Simulation summary

formula & space group & theory & mean atomic volume [Å^3/atom] & experiment \\
\hline
rock-salt YbS & Fm-3m & B3LYP & 24.2 & volume = 22.87 Å³/atom (diffraction) \\
P-phase NbNaO$_3$ & Pbcm & vdW-DF2 & 12.6 & volume = 11.88 Å³/atom (diffraction) \\
wolframite TaInO$_4$ & P2/c & PBE+D3 & 12.3 & volume = 11.98 Å³/atom (diffraction) \\
half-Heusler ZnLiN & - & vdW-DF2 & 10.6 & volume = 9.67 Å³/atom (diffraction) \\
alpha-W & - & GGA-PBEsol & 15.7 & volume = 15.85 Å³/atom (diffraction) \\
Ni3Ti-type Pd$_3$Ti & - & revPBE & 15.4 & Pd3Ti (Pm-3m): volume = 13.94 Å³/atom (diffraction) \\
L21 AlHfPd$_2$ & - & r²SCAN & 16.2 & - \\
α-Al$_2$O$_3$ & - & PBEsol, at 300 K with vibrations, on the crystal relaxed again in that & 8.7 & volume = 8.47 Å³/atom (diffraction) \\
Cr$_2$CdSe$_4$ spinel & - & B3LYP & 23.6 & volume = 22.07 Å³/atom (diffraction) \\
Ba3V2O8 & R-3m & HSEsol & 15.3 & volume = 15.79 Å³/atom (diffraction) \\
MnPSe$_3$ & R-3 & r²SCAN & 24.7 & - \\
Cs2AgBiBr6 & Fm-3m & LDA & 33.2 & - \\
EuZn2P2 & P-3m1 & vdW-DF3-opt2 & 19.3 & - \\
TaAgO$_3$ & R3c & rVV10 & 12.6 & volume = 12.10 Å³/atom (diffraction) \\
body-centered cubic Ag$_3$PO$_4$ & - & rev-vdW-DF2 & 13.8 & volume = 13.68 Å³/atom (diffraction) \\
antifluorite Be$_2$C & - & r2SCAN+D3 & 6.6 & volume = 6.77 Å³/atom (diffraction) \\
ScGdS$_3$ & Pnma & GGA-PBEsol & 20.7 & volume = 21.24 Å³/atom (diffraction) \\
tetragonal BaC$_2$ & - & GGA-PBEsol & 22.3 & - \\
α-TaBiO$_4$ & - & BEEF-vdW & 14.5 & volume = 13.72 Å³/atom (diffraction) \\
NdTe$_2$ & P4/nmm & r²SCAN & 31.1 & volume = 29.30 Å³/atom (diffraction) \\
AuRbCl$_4$ & C2/c & PBE0 & 31.9 & volume = 29.33 Å³/atom (diffraction) \\
Cs2CdGe3Se8 & P212121 & r2SCANh & 33.0 & volume = 31.10 Å³/atom (293 K, diffraction) \\
InCl$_3$ & C2/m & HSE & 31.3 & - \\
SbO2 & Pna21 & revPBE & 14.0 & volume = 12.81 Å³/atom (diffraction) \\
zinc-blende GaSb & F-43m & GGA-PBE & 30.0 & - \\
grossite (Al$_4$CaO$_7$) & - & GGA-PBE & 12.8 & volume = 12.42 Å³/atom (295 K, diffraction) \\
Bi$_2$Cs$_3$Br$_9$ & P-3m1 & GGA-PBE & 42.1 & volume = 38.79 Å³/atom (diffraction) \\
sinoite (Si$_2$ON$_2$) & - & HSEsol & 11.8 & volume = 11.82 Å³/atom (diffraction) \\
L12 Pd$_3$Fe & - & revPBE+D3 & 14.0 & - \\
Ruddlesden-Popper ZrBa$_2$S$_4$ & - & r2SCAN+D4 & 27.8 & - \\
Heusler SnTiPd$_2$ & - & PET-OMATPES (a learned potential that was trained on r2SCAN), at its own relaxed structure and not DFT's & 16.6 & - \\
ZnSeO3 & Pbca & PBE0 & 13.9 & volume = 13.40 Å³/atom (diffraction) \\